First-principles data

r2SCAN+D4 gives TbBr (R-3m) a volume of 30.8 Å³/atom.
r2SCAN+rVV10 gives Sc5AsTe5 (C2/m) a volume of 26.0 Å³/atom.
r2SCAN+rVV10 gives defect chalcopyrite CdAl2Se4 (I-4) a volume of 25.5 Å³/atom. Experiment gives it a volume of 25.20 Å³/atom (diffraction).
r2SCAN+rVV10 gives La5N4H (C2/m) a volume of 18.3 Å³/atom.